{"compound": "rock-salt ClLi", "space_group": "No. 225", "method": "GW (G₀W₀@PBE)", "calculated band gap E_g [eV]": 9.1, "experimental value": "band gap = 9.4 eV"}
{"compound": "wurtzite AlN", "space_group": "No. 186", "system": "external pressure of 2 GPa", "method": "PBE", "calculated band gap E_g [eV]": 4.1, "experimental value": "AlN (P63mc) at ambient pressure: band gap = 6.1 eV (direct)"}
{"compound": "ordered Cd0.5Zn0.5S", "space_group": "No. 156", "method": "HSE06", "calculated band gap E_g [eV]": 2.6}
{"compound": "AgAlRhRu", "space_group": "No. 216", "method": "PBEsol", "calculated band gap E_g [eV]": 0.0}
{"compound": "zinc-blende Si0.5Ge0.5", "method": "LDA", "calculated band gap E_g [eV]": 0.5, "experimental value": "Si0.5Ge0.5 (alloy, amorphous): optical gap = 1.45 eV (film, hydrogenated a-Si,Ge:H, about 50 at.% Ge, glow discharge, Tauc plot)"}
{"compound": "ordered Sc0.5Ga0.5N", "space_group": "No. 156", "system": "biaxially strained by -3% in the (0001) plane", "method": "PBEsol", "calculated band gap E_g [eV]": 2.5}
{"compound": "AlTi", "space_group": "No. 164", "method": "LDA", "calculated band gap E_g [eV]": 0.0, "experimental value": "AlTi (phase not stated): band gap = 0 eV (metallic, no gap)"}
{"compound": "TeZn", "space_group": "No. 216", "system": "biaxially strained by +1.6% in the (001) plane", "method": "GW (G₀W₀@PBE)", "calculated band gap E_g [eV]": 2.1, "experimental value": "unstrained TeZn (cubic, F-43m): band gap = 2.25 eV (300 K)"}
{"compound": "diamond cubic Si", "method": "SCC-DFTB (tight binding)", "calculated band gap E_g [eV]": 1.3, "experimental value": "band gap = 1.1 eV (bulk)"}
{"compound": "O4SZn", "space_group": "No. 82", "method": "HSE06@PBE", "calculated band gap E_g [eV]": 6.7}
{"compound": "Zn2SSe", "space_group": "P-4m2", "system": "+3% biaxial strain in the (001) plane", "method": "r2SCAN+D3(BJ)", "calculated band gap E_g [eV]": 2.1}
{"compound": "L21 AlNbRu2", "system": "external pressure of 6 GPa", "method": "LDA", "calculated band gap E_g [eV]": 0.0}
{"compound": "BCLi", "space_group": "No. 194", "system": "uniaxial [1-100] strain of +1%, laterally clamped", "method": "HSE06@PBE", "calculated band gap E_g [eV]": 1.6}
{"compound": "zinc-blende CdTe", "space_group": "No. 216", "method": "HSE06@PBE", "calculated band gap E_g [eV]": 1.5, "experimental value": "band gap = 1.45 eV (bulk)"}
{"compound": "KScO2", "space_group": "R-3m", "method": "LAK", "calculated band gap E_g [eV]": 4.3}
{"compound": "3C-CSi", "space_group": "No. 216", "system": "external pressure of 3 GPa", "method": "HSE06@PBE", "calculated band gap E_g [eV]": 2.3, "experimental value": "CSi (cubic, F-43m) at ambient pressure: band gap = 2.39 eV (300 K)"}
{"compound": "In3Sn", "space_group": "No. 139", "method": "r2SCAN", "calculated band gap E_g [eV]": 0.0}
{"compound": "ordered Ge0.25Si0.75", "space_group": "No. 115", "system": "+1.5% [110]/[001] shear strain", "method": "LDA", "calculated band gap E_g [eV]": 0.2}
{"compound": "ClCs", "space_group": "No. 194", "method": "PBEsol", "calculated band gap E_g [eV]": 4.6, "experimental value": "ClCs (Pm-3m): band gap = 8.2 eV"}
{"compound": "B2 MgY", "system": "uniaxial [110] strain of +2.4%, laterally clamped", "method": "PBEsol", "calculated band gap E_g [eV]": 0.0}
{"compound": "N3Na", "space_group": "No. 166", "system": "(0001) plane strained biaxially by +1.6%, remaining dimensions unchanged", "method": "LDA", "calculated band gap E_g [eV]": 3.9}
{"compound": "CdSe", "space_group": "Cmc21", "method": "HSE06@PBE", "calculated band gap E_g [eV]": 1.4, "experimental value": "CdSe (P63mc): band gap = 1.7 eV (300 K)"}
{"compound": "InLiO2", "space_group": "No. 141", "method": "PBEsol", "calculated band gap E_g [eV]": 1.9, "experimental value": "band gap = 4.0 eV (tetragonal, powder, UV-vis diffuse reflectance)"}
{"compound": "rutile F2Zn", "method": "HSE06", "calculated band gap E_g [eV]": 6.1, "experimental value": "band gap = 7.0 eV"}